formula & symmetry & method & remark & magnetization M [Bohr magnetons per atom] & experiment \\
\hline
Cs2CuCl4 & Pnma & BLYP & in its own antiferromagnetic order & 0.00 & Cs2CuCl4 (I4/mmm): saturation moment per atom = 0.1457 μB (along c, 2 K, magnetometry) \\
B2 IrSc & Pm3̄m, cubic & PBE & - & 0.00 & - \\
manganese boride (MnB₄) & P2₁/c, monoclinic & r²SCANh & in its own antiferromagnetic order & 0.00 & - \\
monoclinic NiNaO₂ & - & r²SCANh & in its own antiferromagnetic order & 0.00 & - \\
chromium boride (Cr₃B₄) & Immm, orthorhombic & AM05 & - & 0.00 & - \\
FePb₄Sb₆S₁₄ & P2₁/c, monoclinic & PBE0 & in its own antiferromagnetic order & 0.00 & - \\
C15 ZrCr2 & Fd-3m & RPBE & - & 0.00 & - \\
niobium iron antimonide (NbFeSb) & F4̄3m, cubic & r²SCAN0 & - & 0.00 & - \\